Q: What does PBE+D3(BJ) give for TaTiSe4 [P-3m1]?
A: The volume is 21 Å³/atom.

Q: What does MACE-MPA-0 (machine-learned potential) give for Nb1 Sb2 W1 [#187] (remark: doubtful: it relaxed to a cell whose proportions differ from the given one's by over 8%)?
A: The volume is 20 Å³/atom.

Task: estimate the r2SCAN meta-GGA result for Co6 Hf1 Si6 Zr2 [#12] (biaxial ε∥ = +0.8%, (001) plane).
Answer: volume 13 Å³/atom

Task: estimate the DFT (PBEsol) result for NiP3 [Im-3].
Answer: volume 14 Å³/atom
In the lab, it shows a volume of 14.92 Å³/atom (diffraction).

Task: estimate the DFT (PBEsol) result for Mg1 O5 Sn4 [#186].
Answer: volume 18 Å³/atom

Task: estimate the DFT (PBEsol) result for alpha-LiH2N [I-4].
Answer: volume 8 Å³/atom
Measurements on it find a volume of 8.13 Å³/atom (diffraction).

Q: What does PET-OMAD-S (machine-learned potential) give for Au1 Na1 O8 Re2 [#82]?
A: The volume is 14 Å³/atom.

Q: What does MACE-MPA-0 (machine-learned potential) give for Co1 Cu1 Nb2 [#123]?
A: The volume is 15 Å³/atom.

Q: What does PET-OMat-S (machine-learned potential) give for Cd1 Mg1 S2 [#156] (-0.5% [1-100] uniaxial strain)?
A: The volume is 25 Å³/atom.

Q: What does PET-OMAD-S+D3(BJ) (machine-learned potential) give for Ba1 Cd2 P2 [#164] (biaxial ε∥ = +0.5%, (11-20) plane)?
A: The volume is 24 Å³/atom.

Task: estimate the rev-vdW-DF2 result for SnMoSe4 [P2/m].
Answer: volume 23 Å³/atom

Q: What does PET-OMat-S (machine-learned potential) give for Li1 Sc1 Zr2 [#25] (6 GPa)?
A: The volume is 20 Å³/atom.